Calculated properties

DFT (PBE) run on fct FePt finished: electronic density of states near the Fermi level (within about 0.2 eV) = 0.626 states/eV per atom, Fermi-surface average of vF = 5.316 10⁵ m/s, degree of spin polarisation around EF = -38.92 %, highest spin moment of any atom = 2.942 μ_B [experiment: ordered moment 2.8 μB (for Fe, by neutron diffraction, on a bulk sample)]
DFT (PBE) run on Br1 Cl2 I1 Sr2(11-20) surface (R3m), 9.6 Å slab finished: ionization potential (IP) = 6.59 eV
DFT-LDA run on rhombohedral CrBr3, atomically thin sheet, 2-layer finished: ionization potential (IP) = 6.25 eV
PBE+D3(BJ) run on Bi1 Sb3 Te6 (P1) finished: calculated HOMO-LUMO energy gap ΔEHL = 0.040 eV
PET-MAD-S 1.6 (machine-learned potential) run on B1 LuN(001) surface, 7.1 Å slab finished: specific surface energy = 1.54 J/m2
MACE-MPA-0 (machine-learned potential) run on hexagonal LiO (P63/mmc), (11-20) surface, 6.3 Å film finished: specific surface energy = 0.82 J/m2
DFT-LDA run on clausthalite (PbSe), (001) face, 9.4 Å slab finished: CBM depth below vacuum = 3.98 eV [experiment: PbSe (Fm-3m): electron affinity 4.2 eV]
DFT (PBEsol) run on Pt2 Th1 (Fd-3m), neutral Th-site vacancy, supercell of 24 atoms finished: electronic density of states near the Fermi level (within about 0.4 eV) = 0.583 states/eV per atom
r2SCAN meta-GGA run on beta-GeTe finished: calculated bandgap = 0.00 eV [experiment: GeTe (amorphous): optical gap 0.5 eV (300 K, photon energy where absorption coefficient is 100 cm-1, optical absorption)]
DFT-LDA run on HfZrTiN3 (P3m1), neutral Zr-on-Ti antisite, under +1.5% of biaxial strain in the (0001) plane, 24-atom cell finished: electronic density of states near the Fermi level (within about 0.4 eV) = 0.328 states/eV per atom
r2SCAN meta-GGA run on Ta1 W2 (Fmmm) (remark: doubtful: it includes the strain energy of another functional's geometry) finished: E_f = -0.05 eV atom⁻¹
MACE-MPA-0 (machine-learned potential) run on Be2 Co1 Mn1(110) surface (Fm-3m), 5.6 Å slab finished: specific surface energy = 2.19 J/m2
DFT (PBE) run on tetragonal AgInSe2(110) surface, 6.6 Å slab finished: CBM depth below vacuum = 4.33 eV
r2SCAN meta-GGA run on Hf6 Ni1 Sb2 (P31m), Sb-site Cd, 1 out of 6 (remark: doubtful: it includes the strain energy of another functional's geometry) finished: substitution energy = 2.10 eV
DFT (PBE) run on Ba1 Cd1 F1 Sb1 (P4/nmm) finished: a-axis lattice constant = 4.642 angstrom, c lattice constant = 9.928 angstrom [experiment: a = 4.579 Å (single crystal, 200 K, single-crystal diffraction)]
MACE-MPA-0 (machine-learned potential) run on In1 O3 Sc1 (R32) finished: Voigt–Reuss–Hill shear modulus = 68.54 GPa, modulus of elasticity (Hill average) = 179.9 GPa, elastic stiffness constant C11 = 270.1 GPa, elastic stiffness constant C12 = 133.6 GPa, elastic stiffness constant C13 = 104.8 GPa, elastic stiffness constant C33 = 226.3 GPa
DFT (PBEsol) run on Cd1 Mg3 O6 Zn2(10-10) surface (P31m), 5.0 Å slab finished: CBM depth below vacuum = 3.87 eV
DFT (PBEsol) run on Cl1 P1 Zn2, atomically thin sheet (remark: doubtful: the gap is so narrow that the bands may be crossed or inverted) finished: calculated bandgap = 0.08 eV
DFT (PBEsol) run on Ge2 Pd1 Pt1(100) surface (Pmn2_1), 7.3 Å slab finished: work function = 4.69 eV
DFT (PBE) run on Br2 Mo1 O2, O-site Cl (site 2 of 2) in a sheet, x_Cl = 12.5% finished: distance between the outermost atomic planes = 4.908 angstrom, avg. dopant–NN distance = 2.501 angstrom, areal strain based on area per atom = 3.135 %
PBE+D3(BJ) run on Hf1 Se2 Te2 Ti1 (P2/m) finished: electronic density of states near the Fermi level (within about 0.2 eV) = 0.288 states/eV per atom
r2SCAN meta-GGA run on beta-Si3N4(0001) surface, 4.4 Å slab finished: specific surface energy = 3.18 J/m2 [experiment: Si3N4 (phase not stated): mean surface energy 1.8 J/m² (clean powder surface)]
MACE-MPA-0 (machine-learned potential) run on face-centered cubic Pt(001) surface, 5.9 Å slab finished: specific surface energy = 1.94 J/m2 [experiment: Pt (Fm-3m): mean surface energy 2.28 J/m² (at the melting point)]
DFT (PBEsol) run on Fe(001) surface (Fm-3m), 10.3 Å slab (remark: doubtful) finished: specific surface energy = 3.79 J/m2 [experiment: Fe (Im-3m): mean surface energy 2.1 J/m² (generally measured just below the melting point)]